| Compound | Space group | Case | experimental value | Theory | Result |
|---|---|---|---|---|---|
| KLuHgF6 | P-6 | - | - | DFT-HSE06 | computed direct gap E<sub>g</sub>^dir 5.46 eV |
| SrGeN2 | I-42d | - | - | DFT-HSE06 | computed direct gap E<sub>g</sub>^dir 3.99 eV; crystal density 5.47 g/cm^3 |
| Sr2MnInO5 | Ima2 | - | - | DFT-HSE06 | computed direct gap E<sub>g</sub>^dir 3.24 eV |
| α-dibasic lead sulfate | - | - | - | r²SCAN+rVV10 | computed direct gap E<sub>g</sub>^dir 3.34 eV |
| stishovite (silicon dioxide) | - | - | optical gap 8.75 eV (single crystal, 290 K, optical absorption threshold), density 4.28 g/cm³ (stishovite, calculated from X-ray cell) | HSEsol | computed direct gap E<sub>g</sub>^dir 7.99 eV; crystal density 4.36 g/cm^3 |
| Fe<sub>2</sub>Se<sub>4</sub>Zn | #82 | - | - | DFT-HSE06 | computed direct gap E<sub>g</sub>^dir 1.99 eV; crystal density 4.78 g/cm^3 |
| CaAlOsO5 | C2/c | - | - | r²SCAN+rVV10 | computed direct gap E<sub>g</sub>^dir 1.40 eV |
| Cr<sub>5</sub>CsSe<sub>8</sub> | #12 | - | - | DFT-PBE | computed direct gap E<sub>g</sub>^dir 0.66 eV |
| AgMoNaO<sub>4</sub> | #74 | - | - | DFT-r2SCAN | computed direct gap E<sub>g</sub>^dir 2.78 eV |
| As<sub>4</sub>S<sub>3</sub>Te<sub>2</sub> | #11 | - | - | r²SCAN+D4 | computed direct gap E<sub>g</sub>^dir 1.57 eV |
| AsCs<sub>2</sub>FeO<sub>5</sub> | #20 | - | - | r²SCAN+U | computed direct gap E<sub>g</sub>^dir 3.39 eV |
| Cl<sub>3</sub>NbSe | #13 | - | - | DFT-HSE06 | computed direct gap E<sub>g</sub>^dir 1.94 eV |
| BaO<sub>6</sub>Pa<sub>2</sub> | #194 | - | - | DFT-HSE06 | computed direct gap E<sub>g</sub>^dir 5.02 eV; computed SOC-corrected band gap 4.73 eV |
| Al<sub>3</sub>Te<sub>5</sub>Tl | #4 | - | - | DFT-HSE06 | computed direct gap E<sub>g</sub>^dir 1.65 eV |
| Cu<sub>2</sub>O<sub>2</sub>Sr | #141 | - | band gap 3.3 eV (298 K), density 5.54 g/cm³ (single crystal, X-ray density, X-ray diffraction) | r²SCANh | computed direct gap E<sub>g</sub>^dir 2.91 eV; crystal density 5.63 g/cm^3; energy above the convex hull of competing phases 18 meV atom⁻¹ |
| FeMgO<sub>8</sub>Sn<sub>6</sub> | #12 | NM calculation | - | r²SCAN+rVV10 | computed direct gap E<sub>g</sub>^dir 1.93 eV |
| Cl<sub>7</sub>Cs<sub>3</sub>Sr<sub>2</sub> | #139 | - | - | r²SCAN0 | computed direct gap E<sub>g</sub>^dir 7.44 eV; crystal density 3.00 g/cm^3; energy above the convex hull of competing phases 13 meV atom⁻¹ |
| sodium cuprate(III) (NaCuO<sub>2</sub>) | #12 | - | - | DFT-HSE06 | computed direct gap E<sub>g</sub>^dir 2.86 eV |
| K<sub>3</sub>O<sub>4</sub>Re | #121 | - | - | DFT-HSE06 | computed direct gap E<sub>g</sub>^dir 3.51 eV |
| Br<sub>6</sub>GeK<sub>2</sub> | #225 | - | - | DFT-HSE06 | computed direct gap E<sub>g</sub>^dir 1.49 eV |
| BaYO(BO3) | P-6m2 | - | - | DFT-HSE06 | computed direct gap E<sub>g</sub>^dir 5.68 eV |
| Ag<sub>2</sub>SnTe<sub>4</sub>Zn | #82 | - | - | DFT-HSE06 | computed direct gap E<sub>g</sub>^dir 0.88 eV |
| kesterite copper zinc silicon selenide | - | - | Cu2ZnSiSe4 (wurtz-stannite, Pmn21): smallest direct gap 2.35 eV (300 K) | DFT-HSE06 | computed direct gap E<sub>g</sub>^dir 1.98 eV |
| AlB4O6N | P63mc | - | - | DFT-HSE06 | computed direct gap E<sub>g</sub>^dir 9.22 eV |